We ran DFT-PBEsol on orthorhombic LiC (Immm) (+2.4% biaxial strain parallel to (001)) and found that its cell parameter a is 3.659 Å, its b-axis length is 4.923 Å, its c-axis length is 5.266 Å, its density ρ is 1.327 g/cc, its mean NN distance is 1.741 Å and its shortest C nearest-neighbour distance is 1.261 Å. When LiC (Immm) is measured, a = 3.652, b = 4.831, c = 5.434 Å (diffraction, on the paper's own axes). When unstrained LiC (orthorhombic, Immm) is measured, the density is 1.3 g/cm³.
When LiScAs2O7 (C2) is calculated with DFT-PBE, the me* is 0.59 m_e.
When Ni6MnO8 (R-3m) is calculated with DFT-PBE, the V/N is 10 Å³ per atom. In the lab, Ni6MnO8 (Fm-3m) shows a volume of 9.60 Å³/atom (diffraction).
When tetragonal Ca₅Ge₃H (I4/mcm) is calculated with DFT-PBE, the V/N is 24 Å³ per atom.